First-principles data

| formula | space group | functional | result | experiment |
|---|---|---|---|---|
| KFe4As4 | Cmmm | r²SCAN+rVV10 | formation energy -0.16 eV/atom | - |
| tetragonal KIr4B4 | I4/m, no. 87 | r²SCAN | mass density 12.24 g/cm3; E_compound − E_competing phases 86 meV atom⁻¹; cohesive energy Ec 6.23 eV/atom; D(EF) 0.18 per eV per atom | - |
| tetragonal LuCoC | P42/mmc, no. 131 | r²SCAN | maximum local magnetic moment 1.26 Bohr magnetons; unsigned degree of spin polarisation at EF 0.0 % | - |
| tetragonal RbMgBr3 | P4/mbm, no. 127 | HSE | theoretical Eg 4.11 eV | - |
| tetragonal TlAgI2 | I4/mcm, no. 140 | HSE | cell volume per atom 35.1 A^3/atom | volume 33.30 Å³/atom (diffraction) |
| K3SrTlSn3 | P-1 | HSE | theoretical minimum direct band gap 0.93 eV | - |
| tetragonal KAlSe2 | I4/mcm, no. 140 | GGA-PBE | cell volume per atom 27.2 A^3/atom | - |
| trigonal Y3Pt5Al6 | P-3m1, no. 164 | r²SCAN | formation energy -0.97 eV/atom | - |
| NaBiS2 | Fdd2 | HSE06+D3 | net magnetization 0.00 μB per atom | - |
| tetragonal Bi2O3 | P42/mnm, no. 136 | HSE | theoretical minimum direct band gap 1.81 eV | Bi2O3 (β, tetragonal, P-421c): band gap 2.58 eV |
| YAuAl | Pnma | GGA-PBE | mass density 8.23 g/cm3; E_compound − E_competing phases -87 meV atom⁻¹; cohesive energy Ec 4.38 eV/atom; D(EF) 0.56 per eV per atom | - |
| monoclinic Li3FeVO5 | Cm, no. 8 | r²SCAN | formation energy -2.25 eV/atom | - |
| orthorhombic Na3POS3 | Cmc21, no. 36 | HSE | theoretical minimum direct band gap 4.08 eV | - |
| orthorhombic Co2OCl2 | Fddd, no. 70 | r²SCAN+U | maximum local magnetic moment 2.51 Bohr magnetons; spontaneous magnetization 0.00 T; energy change from FM to the most stable non-FM ordering -49 meV per magnetic atom | - |
| orthorhombic Ca2PtGa | Amm2, no. 38 | r²SCAN | net magnetization 0.00 μB per atom | - |
| tetragonal AlV2S4 | I41md, no. 109 | r²SCAN | net magnetization 0.00 μB per atom | - |